Simulation summary

Crystal	Space group	Case	observed	Theory	Remark	Result
AgCu2AsSO3	Cm, no. 8	-	-	DFT-r2SCAN	-	density ρ 5.719 g/cm3; ⟨dNN⟩ 1.952 Å; lattice parameter a 7.283 Å; b 7.507 Å; c lattice constant 5.258 Å; lattice parameter β (conventional cell) 128.0 degrees
Sr3SnHf2O9	P4/mmm, no. 123	at 1.5 GPa	-	TPSS	-	electron effective mass m* 0.42 m₀
Ba3FeSn2O9	P-3m1, no. 164	at 10 GPa	-	DFT-PBEsol	-	V/N 13 Å³ per atom
C17H13F3O5S	P-1, no. 2	at 2 GPa	C17H13F3O5S (P-1) at ambient pressure: volume 10.85 Å³/atom (273 K, diffraction)	rVV10	-	V/N 9 Å³ per atom
Li2BaNb2O7	I4/mmm, no. 139	-	-	DFT (LDA)	-	V/N 12 Å³ per atom
ScMn2In4	I4/mmm, no. 139	-	-	DFT-HSE06	-	incompressibility 57 GPa
Al2In2PAsSb2	Amm2, no. 38	-	-	DFT-r2SCAN	-	lattice parameter a 4.317 Å; b 8.515 Å; c lattice constant 12.18 Å; density ρ 4.695 g/cm3; ⟨dNN⟩ 2.549 Å
Tl2MgH4	I4/mmm, no. 139	-	-	AM05	without LO-TO splitting	ω_max(Γ) 1214 1/cm